Computed values

1. inverse spinel iron(II,III) oxide: HSE06+D3 (remark: D3 may have made this false) E_form -1.76 eV per atom [measured: formation enthalpy = -1118.4 kJ/mol (magnetite, 298.15 K)]
2. Cr23C6 in Fm-3m, #225: vdW-DF3-opt2 a 10.484 Å [measured: a = 10.638 Å (cubic)]
3. mercuric chloride in Pnma, #62: HSE06+D3 calculated min. direct gap 4.26 eV [measured: band gap = 4.4 eV]
4. villiaumite (sodium fluoride): B3LYP a 4.645 Å [measured: a = 4.62 Å (298 K)]